Computed values

formula; symmetry; case; theory; remark; result; experiment
1T-titanium disulphide; -; zinc-on-titanium substitution, 1 in every 9 substituted; DFT-r2SCAN; -; "computed maximum gap around the Fermi energy 0.347 eV; computed occupied-unoccupied gap 0.000 eV"; undoped TiS2 (P-3m1): band gap 0.2 eV (approximate, degenerate semiconductor)
BaMnP2S8; P-3; Si substituting for P, 1 in 6; r2SCAN+rVV10; -; "computed maximum gap around the Fermi energy 0.358 eV; computed occupied-unoccupied gap 0.000 eV"; -
GaIn5P3As3; Pm; aluminum-on-indium substitution (site 2 of 5), 1 in every 10 substituted; LC-ωPBE; -; "computed maximum gap around the Fermi energy 5.863 eV; computed occupied-unoccupied gap 5.863 eV"; -
platinum disulphide; -; neutral sulfur monovacancy in a sheet, 36 atoms per supercell; DFT-HSE06; -; "computed maximum gap around the Fermi energy 1.481 eV; computed occupied-unoccupied gap 1.481 eV"; -
chalcopyrite magnesium silicon diphosphide; -; nickel-on-magnesium substitution, 1 in every 8 substituted; r2SCAN+rVV10; doubtful; computed maximum gap around the Fermi energy 0.640 eV; undoped MgSiP2 (chalcopyrite, I-42d): band gap 2.03 eV
Nb5TaP6; C2; antimony-on-phosphorus substitution (site 1 of 4), 1 in every 18 substituted; r2SCANh; doubtful; "computed maximum gap around the Fermi energy 0.237 eV; computed occupied-unoccupied gap 0.237 eV"; -
Ba5Bi3O; Fmmm; -; DFT-HSE06; -; "computed maximum gap around the Fermi energy 0.383 eV; computed occupied-unoccupied gap 0.383 eV"; -
ordered CuAlS0.5Se1.5; C2; arsenic-on-selenium substitution (site 2 of 2), 1 in every 18 substituted; DFT-r2SCAN; -; "computed maximum gap around the Fermi energy 1.653 eV; computed occupied-unoccupied gap 0.000 eV"; -
AuKH3; I4/mmm; -; DFT-HSE06; -; "computed maximum gap around the Fermi energy 2.395 eV; computed occupied-unoccupied gap 2.395 eV"; -
Ca2TeO5; C2/c; neutral tellurium monovacancy, 32 atoms per supercell; DFT-HSE06; -; "computed maximum gap around the Fermi energy 2.835 eV; computed occupied-unoccupied gap 2.835 eV; total spin magnetic moment of the cell 2 Bohr magnetons; largest on-site spin moment 0.561 Bohr magnetons"; -
PtCeBa2O6; Fm-3m; -; DFT-HSE06; -; "computed maximum gap around the Fermi energy 3.279 eV; computed occupied-unoccupied gap 3.279 eV"; -
AlPtTcTi; F-43m; neutral titanium-on-platinum antisite defect, 32 atoms per supercell; HISS; -; "computed maximum gap around the Fermi energy 0.622 eV; computed occupied-unoccupied gap 0.622 eV"; -
CsMg2Zn2As3; P-4m2; neutral Mg vacancy, 32-atom cell; DFT-HSE06; -; "computed maximum gap around the Fermi energy 1.367 eV; computed occupied-unoccupied gap 0.000 eV"; -
nickel tantalate; P42/mnm; molybdenum-on-nickel substitution, 1 in every 4 substituted; HISS; -; "computed maximum gap around the Fermi energy 2.348 eV; computed occupied-unoccupied gap 0.000 eV; total spin magnetic moment of the cell 8 Bohr magnetons; largest on-site spin moment 1.953 Bohr magnetons"; -
orthorhombic MgGeN2; Pna21; Zn substituting for Mg, 1 in 8; DFT-HSE06; -; "computed maximum gap around the Fermi energy 4.043 eV; computed occupied-unoccupied gap 4.043 eV"; MgGeN2 (Pna21): band gap 4.28 eV (film, optical transmittance)
ordered Cd0.25Zn0.75Se0.75Te0.25; R3m; -; DFT-HSE06; -; "computed maximum gap around the Fermi energy 1.794 eV; computed occupied-unoccupied gap 1.794 eV"; -
paraelectric barium aluminum oxide; -; hydrogen-on-oxygen substitution (5-fold site), 1 in every 24 substituted; DD-RSH-CAM; -; "computed maximum gap around the Fermi energy 5.189 eV; computed occupied-unoccupied gap 2.057 eV; total spin magnetic moment of the cell 1 Bohr magnetons; largest on-site spin moment 0.027 Bohr magnetons"; undoped BaAl2O4 (P63): band gap 5.8 eV (approximate)
FeSeS; P21/c; -; DFT (LDA); -; "computed maximum gap around the Fermi energy 0.444 eV; computed occupied-unoccupied gap 0.444 eV"; -
Cu3Na2KP2; R-3m; palladium-on-copper substitution, 1 in every 12 substituted; DFT-HSE06; -; "computed maximum gap around the Fermi energy 0.842 eV; computed occupied-unoccupied gap 0.000 eV"; -
LuLi3Br6; C2; neutral lithium monovacancy (site 3 of 3), 30 atoms per supercell; DFT-HSE06; -; "computed maximum gap around the Fermi energy 5.691 eV; computed occupied-unoccupied gap 0.000 eV"; -
AlIn2PAs2; P3m1; -; DFT-HSE06; -; "computed maximum gap around the Fermi energy 1.180 eV; computed occupied-unoccupied gap 1.180 eV"; -
delafossite CuScO2; R-3m; aluminum-on-copper substitution, 1 in every 7 substituted; DFT-HSE06; -; "computed maximum gap around the Fermi energy 1.740 eV; computed occupied-unoccupied gap 1.740 eV"; undoped CuScO2 (3-layer polytype, R-3m): optical gap 3.88 eV (powder, UV-vis absorption spectra)
Lu2O2S; P-3m1; neutral O interstitial, 30-atom cell; DFT-r2SCAN; -; "computed maximum gap around the Fermi energy 3.030 eV; computed occupied-unoccupied gap 3.030 eV"; Lu2O2S (P-3m1): optical gap 4.48 eV (at an unstated temperature, by diffuse reflectance, on a powder)
ordered ZnSe0.375Te0.625; P3m1; chlorine-on-tellurium substitution (site 5 of 5), 1 in every 15 substituted; DFT-r2SCAN; doubtful; computed maximum gap around the Fermi energy 0.678 eV; -